compound & symmetry & case & theory & remark & result \\
\hline
orthorhombic YCuSe$_2$ & Pnma & - & DD-r²SCANH with spin-orbit coupling & - & minimum direct energy gap less the fundamental gap with the dielectric-dependent hybrid DD-r²SCANH 0.06 eV \\
monoclinic TmMoO$_4$Cl & C2/m & - & r2SCAN & - & density 5.20 g cm⁻³; formation energy ΔE$_{cp}$ relative to the most competing phases -26 meV atom⁻¹ \\
Na3NbS4 & P-421c & (100) surface & r²SCAN+rVV10 & - & E$_{surf}$ 0.4 J/m² \\
trigonal Mn$_2$Ga$_2$S$_5$ & P$\bar{3}$m1 & - & r²SCAN+rVV10 & - & cell volume per atom 20 Å^3/atom \\
HfNiGe & F-43m & - & r2SCAN & - & enthalpy of formation -0.8 eV per atom \\
Ca3SiO & Pm-3m & (210) surface & PBEsol & - & E$_{surf}$ 1.1 J/m² \\
Hg4BeSe5 & I-4 & - & r²SCAN+rVV10 & - & magnetic moment per atom 0.0 μB/atom \\
trigonal TlY$_2$Sc$_6$Se$_3$S$_9$ & P$\bar{3}$m1 & - & r2SCAN & - & density 3.55 g cm⁻³; formation energy ΔE$_{cp}$ relative to the most competing phases 91 meV atom⁻¹; E$_{coh}$ 5.28 eV per atom; electronic DOS g(E$_F$) 0.31 per eV per atom \\
tetragonal ordered Mg$_{0.5}$Zn$_{0.5}$SnAs$_2$ & I$\bar{4}$ & - & r2SCAN & - & compression modulus 57 GPa \\
rhombohedral Zn$_3$Be$_{12}$GeSe$_{16}$ & R3m & without spin polarization & r²SCANh & - & enthalpy of formation -0.8 eV per atom \\
rhombohedral Ca$_3$GeSe$_3$S & R3m & - & r²SCAN+rVV10 & - & E$_b$ (hydrogenic donor) 13.2 meV; effective Bohr radius of a hydrogenic donor 35.1 angstrom; effective static dielectric constant seen by a point charge 15.3 \\
tetragonal Ba$_2$HfRuSiO$_3$ & P4/nmm & (001)-oriented surface & r2SCAN & - & E$_{vac}$ − E$_F$ 2.3 eV \\
c-BP & - & (211)-oriented surface & r²SCAN+rVV10 & may be polar & E$_{surf}$ 2.7 J/m² \\
tetragonal TiFeSb & P4$_2$/mmc & (114)-oriented surface & r2SCAN & - & E$_{vac}$ − E$_F$ 4.2 eV \\
rhombohedral Ba$_5$P$_3$ & R$\bar{3}$m & - & r²SCAN+rVV10 & - & enthalpy of formation -1.0 eV per atom \\
monoclinic Cd$_6$ZnSb$_2$Te$_4$ & C2 & - & G₀W₀@r²SCAN (with r²SCAN's spin-orbit coupling added) & - & calculated smallest direct gap from G0W0 with spin-orbit coupling 1.09 eV; calculated offset of the smallest direct gap above the band gap in G0W0 with SOC 0.00 eV \\
Cs2WO4 & Fmm2 & - & r²SCAN+rVV10 & - & enthalpy of formation -2.3 eV per atom \\
monoclinic Ti$_2$TaO$_2$N & Pm & (001)-oriented surface & r2SCAN & - & E$_{surf}$ 1.8 J/m² \\
PbBi2O4 & C2/m & (001) surface & r²SCAN+rVV10 & - & E$_{surf}$ 0.2 J/m² \\
CaMg5Ni2O8 & I4/mmm & - & r²SCAN+U+rVV10 & - & elastic shear modulus 120 GPa; Young modulus 290 GPa \\
RbK2TmV2O8 & P-3m1 & - & the Hubbard-I limit (on PBEsol, with multiplets scaled to measurement) & - & f-ion valence in the Hubbard-I approximation 3; Hubbard-I excitation energy for fⁿ → fⁿ⁺¹ + valence-band hole 5.5 eV \\
YScIn14O24 & R3 & no spin & r2SCAN & - & density 6.90 g cm⁻³; E$_{coh}$ 4.82 eV per atom \\
monoclinic Li₂ZnGeS₄ & Pc & - & r2SCAN & - & enthalpy of formation -1.0 eV per atom \\
PbSnSb2Te2 & P3m1 & - & HSE06 & - & calculated lowest direct bandgap 0.54 eV \\